Hf2RhHg3 (No. 99) / optB86b-vdW / E_form -0.24 eV/atom
TiPdGe (Pnma), at 10 GPa / vdW-DF-C09 / DOS within ~0.4 eV of EF 0.428 states/eV per atom
W3Se5Te (No. 8) / GFN1-xTB (tight binding) (remark: doubtful: it relaxed to a cell whose proportions differ from the given one's by over 8%) / average volume per atom 18.9 Å³ per atom
vanadium monotelluride (VTe) (No. 63), +1% biaxial strain parallel to (001) / HSE06 hybrid DFT / maximum atom-resolved spin moment 2.417 μB
In6NSb5 (Pmm2) / r2SCAN meta-GGA / theoretical density 5.827 g/cm3 / mean NN distance 2.611 Å / lattice parameter along the a axis 4.452 Å / lattice parameter b 13.58 Å / c 6.185 Å / average distance from the N site to its 4 nearest neighbors 2.325 Å
YSc2GaN4 (No. 8) / optB88-vdW (remark: doubtful: it includes the strain energy of another functional's geometry) / E_form -1.76 eV/atom
Ni2Cu3 (No. 71), under biaxial strain of +2% in the (100) plane, other dimensions fixed / r2SCAN meta-GGA (remark: doubtful) / spin polarization near EF -60.14 % / energy difference ΔE with respect to the unstrained lattice 10.53 meV per atom / average of the two in-plane principal stresses (tension taken as positive) 7.533 GPa
C5H7N11O6 (No. 2) / rVV10 (remark: doubtful) / lattice parameter along the a axis 6.814 Å [measured: a = 6.843, b = 7.191, c = 12.012 Å (single crystal, 150 K, single-crystal X-ray diffraction, on the paper's own axes)]
Cs3Au2Cl3IBr (I-4m2) / r2SCAN meta-GGA / calculated bandgap energy 0.86 eV
LiBi2NbO6 (No. 14) / BLYP / calculated smallest direct gap 2.372 eV
UNI, two-dimensional (2D) nanosheet / PBEsol+SOC / maximum atom-resolved spin moment 1.558 μB / maximum on-site orbital magnetic moment (absolute value) 1.587 μB
Pt6Ag2Zn (Fmmm), +2.4% biaxial strain in the (001) plane / HSE06 hybrid DFT / calculated bandgap energy 0.00 eV
InGeS3 (No. 12) / vdW-DF-cx / electron effective mass 0.30 m₀
C2H6N10O2 (No. 2) / HSE06+D3 / calculated smallest direct gap 4.742 eV
RbCrSnSe4 (No. 1), P1 site ordering, fraction of unlike pairs = 67% / PBEsol+DMFT / largest paramagnetic-state d-shell local moment at long times 3.255 μB / largest instantaneous d-shell magnetic moment 3.463 μB
Mg3Pb3Cu4In4 (No. 12), C2/m site ordering, fraction of unlike pairs = 100% / r2SCAN meta-GGA / DOS within ~0.4 eV of EF 0.326 states/eV per atom
Lu3ScGe4 (No. 8), +1% biaxial strain parallel to (010) / r2SCAN meta-GGA / lattice parameter along the a axis 8.321 Å / lattice parameter b 7.644 Å / c 5.629 Å / theoretical density 8.588 g/cm3 / mean NN distance 2.758 Å / min. Ge–1NN distance 2.648 Å
Y2TiN3 (Cmmm) / WC (remark: doubtful: it includes the strain energy of another functional's geometry) / E_form -1.95 eV/atom
YAlGeO5 (No. 55) / mBEEF / calculated bandgap energy 4.80 eV
A15 V3Sn / DFT-LDA / wavenumber of the lowest-lying optical phonon at the Brillouin zone centre (negative if imaginary) 90.56 cm-1
Cu2Sn (No. 194) / MS-PBEl / DOS within ~0.2 eV of EF 0.294 states/eV per atom
Pt3Mn4 (R3), at 10 GPa / PBEsol+DMFT (remark: not the ground state) / largest paramagnetic-state d-shell local moment at long times 1.905 μB / largest instantaneous d-shell magnetic moment 2.712 μB / mass enhancement factor 3.994
CaLiGe (P63/mmc) / BEEF-vdW (remark: doubtful) / DOS within ~0.2 eV of EF 0.556 states/eV per atom
LiScHfCoCu2Al3 (Pm) / HSE06 hybrid DFT / DOS within ~0.2 eV of EF 0.400 states/eV per atom
C2N2O6S2 (No. 15), at a pressure of 6 GPa / r²SCAN+D3(BJ) (remark: without LO-TO splitting) / highest phonon wavenumber at q = 0 (without LO–TO splitting) 1744 cm-1
ordered Hg0.75Zn0.25S (No. 38) / PET-OMAD-S (machine-learned potential) / average volume per atom 23.7 Å³ per atom
Au7Mn2 (No. 162) / SevenNet-l3i5 (machine-learned potential) (remark: not the ground state) / elastic stiffness c44 16.78 GPa / νH 0.445 / vL (polycrystal) 2.697 km/s / isotropic aggregate VS 0.848 km/s / Debye temperature from elastic constants 111.9 K
K2PdCd2Cl8 (No. 12) / DFT (PBEsol) (remark: doubtful) / electron effective mass 2.73 m₀
V5Ru4Pt (P4/mmm), on the lattice of V5Ru4Co / r2SCAN meta-GGA / mean NN distance 2.565 Å / average distance from the Pt site to its 14 nearest neighbors 2.791 Å
wurtzite cadmium(II) telluride, +0.8% biaxial strain parallel to (10-10) / GLLB-SC / hole conductivity effective mass (directional harmonic mean) 0.242 m₀ [measured: unstrained CdTe (F-43m): hole mass 0.72 m_e]
ordered Rb0.5K0.5CO (No. 63), [010] axis strained uniaxially by -1.5% / mBJ / electron effective mass 0.73 m₀
NbZrW2C4 (No. 10) / SCAN+rVV10 / DOS within ~0.4 eV of EF 0.334 states/eV per atom